DFT results

1. tetragonal Co2SnBr6 (space group No. 107): r²SCAN+rVV10 volume 29.6 Å³ per atom
2. rhombohedral Mo2O3 (space group No. 167): HSE06 volume 10.2 Å³ per atom
3. cubic spinel Zn2GeO4, spin-unpolarized: r2SCAN volume 10.3 Å³ per atom; vs measured: Zn2GeO4 (R-3): volume 13.41 Å³/atom (diffraction)
4. monoclinic Ba3ScRhBi4 (space group No. 8): r2SCAN volume 35.2 Å³ per atom
5. trigonal Bi4As2Se3 (space group No. 164): rev-vdW-DF2 volume 28.2 Å³ per atom
6. orthorhombic BaB3C2N (space group No. 63): r2SCAN volume 13.5 Å³ per atom
7. rhombohedral Ca3ScAlSb4 (space group No. 161): r2SCAN volume 29.3 Å³ per atom
8. rhombohedral Bi2CoMnO6 (space group No. 146): r²SCANh volume 11.9 Å³ per atom